[PBEsol interface lineup with HSE06 bulk band edges including spin-orbit coupling] A-type NiSi2/Si at a doping level of 2.5 × 10²⁰/cm³: electron barrier Φe = 0.605 eV
[Quantum ESPRESSO (PBE, charged gate)] Br/Si3/CH3 under 1% tensile strain with an electron density of 1.9×10¹³ cm⁻²: Stark contribution to the band-gap shift = 26 meV, capacitance equivalent thickness = 1.42 nm
[r²SCAN] beta-magnesium pyrovanadate: cell volume per atom = 12.1 Å^3/atom; vs expt.: volume 12.13 Å³/atom (diffraction)
[r²SCAN+rVV10] Ga2Zn2S5 (C2, #5): ρ_calc = 3.89 g/cm^3, energy relative to competing phases = 20 meV/atom, cohesive energy per atom = 3.65 eV per atom
[r²SCAN] A-type scandium sesquioxide: cell volume per atom = 11.0 Å^3/atom; vs expt.: Sc2O3 (Ia-3): volume 11.92 Å³/atom (diffraction)
[r²SCAN+rVV10] Be(OH)2 (Cmc21), (110) surface: valence band maximum below the vacuum level = 6.31 eV
[r²SCAN] UBiO (P4/nmm, #129): highest magnetic moment on any atom = 2.00 μB, saturation magnetization = 0.00 T, magnitude of the spin polarization at the Fermi level = 0.0 %, energy change from FM to the most stable non-FM ordering = -30 meV per magnetic atom
[r²SCAN] Nb5Li4KO10 (P-6m2, #187): calculated energy band gap = 1.81 eV
[embedded-cluster CASCI(3,5) on r²SCAN orbitals] K2SiF6:Mn⁴⁺: energy of the ²E state = 1.811 eV, ⁴T_2 absorption–emission Stokes shift = 0.378 eV, emission photon energy = 1.811 eV
[r²SCAN] Co2LaGe2 (I4/mmm, #139): cell volume per atom = 17.3 Å^3/atom
[r²SCAN+rVV10] CsRbPtGe (P21/m), (010) surface: γ_surf = 0.38 J/m²
[r²SCAN, with faces that a learned potential relaxed and DFT didn't] kyawthuite (bismuth antimonate): E_f (5 nm NP, from slabs relaxed by MLIP, not DFT) = -1.401 eV per atom
[VASP (PBEsol with hybrid band edges)] crystal of ZnTe grown at anion share 0.3 and a temperature of 1000 °C, with phosphorus doping of 10^19.22 per cm³: log10 of the free hole concentration p in cm⁻³ = 19.21, log10 of the compensating charge concentration in cm⁻³ = 17.64, supersaturation expressed as a chemical potential difference = -0.0483 eV
[r²SCAN] InNi6Sb (P4/mmm, #123): ρ_calc = 9.72 g/cm^3, energy relative to competing phases = 37 meV/atom, cohesive energy per atom = 4.19 eV per atom, density of states at the Fermi energy = 0.59 per eV per atom
[r²SCAN+rVV10] SnIn3I5 (P-3m1, #164), (0001) surface: γ_surf = 0.03 J/m²
[RPBE] Pt3Sn overlayer on Ru(0001) (170 °C, 200 Pa): energy change of the most favourable swap with the second atomic layer = 1.20 eV, barrier to reaction between OH and H = 0.41 eV
[r²SCAN] Au3P2 (R-3m, #166), (01-12) surface: γ_surf = 0.92 J/m²
[r²SCAN+rVV10] VTiS4 (C2/m, #12): cell volume per atom = 18.4 Å^3/atom
[VASP (PBE)] 0.7 µm Al3InAs4 film with a doping density of 1 × 10^15 cm^-3: reverse breakdown voltage VBR = 30.7 V, log10 of the tunneling current at the breakdown voltage = -10.6 A/cm², ionization threshold energy for electrons = 2.66 eV, E-field for a hole avalanche coefficient βp of 10⁴ cm⁻¹ = 0.480 MV/cm
[r²SCAN] Ni2CoSc3Y3 (P-62m, #189): cell volume per atom = 21.0 Å^3/atom
[RPBE] ErAl2Si2 (P-3m1), (01-11) surface: H adsorption energy (RPBE) = -0.43 eV, N adsorption energy (RPBE) = -0.35 eV, ΔE_H* − ΔE_N* (RPBE) = -0.08 eV
[r²SCAN] Ge in Si(001) exposed to Cl at Δμ_Cl = −0.45 eV: surface energy per unit area = 0.859 J/m², clearing threshold in Δμ = -0.996 eV, distance to the nearest phase transition = 0.55 eV, E_segr = -0.0340 eV
[r²SCAN+rVV10] BiLuO4 (I-4m2, #119): E_f = -2.16 eV per atom
[VASP (HSE06 single points, Freysoldt)] HfO2:Sn (2 nm, uncomplexed Sn) on SiO2 (1.3 nm) with dipole = +0.3 V: binding energy = 0.000 eV, log₁₀ of the threshold voltage shift ΔVth in mV = -0.762, log10 of the gate leakage current density in A/cm² = -3.48, log₁₀ of the random telegraph signal (RTS) noise in µV = 1.95